Within MACE-MPA-0 (machine-learned potential), tetragonal EuNi$_4$Sb$_2$ (P4$_2$/mnm, tetragonal) is found to have a polycrystalline shear modulus in the Voigt-Reuss-Hill approximation of 35.42 GPa, a VRH-averaged elastic modulus E of 95.00 GPa, a relative energy vs. the R$\bar{3}$m polymorph of -1.08 meV atom⁻¹, a polycrystalline Poisson's ratio ν (Hill average) of 0.341, a polycrystalline longitudinal sound velocity of 4.081 km s⁻¹ and a shear sound speed (polycrystalline) of 2.004 km s⁻¹.
cubic Zr$_3$InN (Pm$\bar{3}$m, cubic) (-1% [001] uniaxial strain) was studied in DFT (PBEsol), where its mean atomic volume equals 17.8 A^3/atom.
Within WC, chalcopyrite silver aluminium diselenide (-0.8% [110] uniaxial strain) is found to have a mean atomic volume of 24.1 A^3/atom. Measurements on unstrained AgAlSe2 (I-42d) find a volume of 23.83 Å³/atom (diffraction).
Within HISS, orthorhombic Co$_5$Al$_7$ (Amm2, orthorhombic) (applied [100]–[010] shear of +1.5%) (remark: doubtful: the cells may be in different spin or electronic states, so their differences needn't come from the stated change) is found to have a DOS within ~0.4 eV of E$_F$ of 0.225 states/eV per atom, a spin polarisation in the vicinity of the Fermi level of -13.14 % and a largest local magnetic moment (spin contribution) of 1.613 Bohr magnetons.
tetragonal SrLa$_4$Mg (P4/mmm, tetragonal) was studied in WC, where its DOS within ~0.2 eV of E$_F$ equals 1.221 states/eV per atom, its polycrystalline shear modulus in the Voigt-Reuss-Hill approximation equals 14.51 GPa, its VRH-averaged elastic modulus E equals 36.93 GPa, its elastic constant C$_{11}$ equals 45.56 GPa, its elastic constant C$_{12}$ equals 8.91 GPa and its elastic constant C$_{13}$ equals 24.54 GPa.
tetragonal ordered InP$_{0.5}$Sb$_{0.5}$ (P$\bar{4}$m2, tetragonal) was studied in r2SCAN meta-GGA, where its mean atomic volume equals 24.3 A^3/atom.
KHCl2 (P21/m) was studied in BEEF-vdW, where its E$_{form}$ equals -1.33 eV per atom.
monoclinic Mg$_4$NiPtS$_8$ (C2/m, monoclinic) (+1.6% [100] uniaxial strain) was studied in SCAN+rVV10 (remark: doubtful: the average over energy may be far from the value at the Fermi level itself, and can even change the other way), where its DOS within ~0.4 eV of E$_F$ equals 0.304 states/eV per atom.
Within vdW-DF2, trigonal Ti$_2$ZrSe$_4$Te$_2$ (P$\bar{3}$m1, trigonal) is found to have a DOS within ~0.2 eV of E$_F$ of 0.368 states/eV per atom.
triclinic Au$_4$Ag$_3$CdIn (P$\bar{1}$, triclinic) (ordered P$\bar{1}$ structure with 67% unlike-atom pairs) was studied in DFT (PBEsol), where its density equals 14.11 g/cm3, its average nearest-neighbor distance ⟨d$_{NN}$⟩ equals 2.886 angstrom, its unit-cell parameter a equals 5.032 angstrom, its cell parameter along the b axis equals 7.722 angstrom and its lattice parameter c equals 8.768 angstrom.
Within HSE06 hybrid DFT, tetragonal LiAgCrO$_4$ (I$\bar{4}$, tetragonal) (+3.6% [001] uniaxial strain, lateral dimensions fixed) is found to have an average nearest-neighbor distance ⟨d$_{NN}$⟩ of 1.796 angstrom, a shortest O–X distance (X in the first shell) of 1.638 angstrom and a longest O bond length in the first coordination shell of 1.638 angstrom.
Within HSE06+D3(BJ), rhombohedral ScHI$_2$ (R3m, rhombohedral) is found to have a calculated energy gap of 2.74 eV.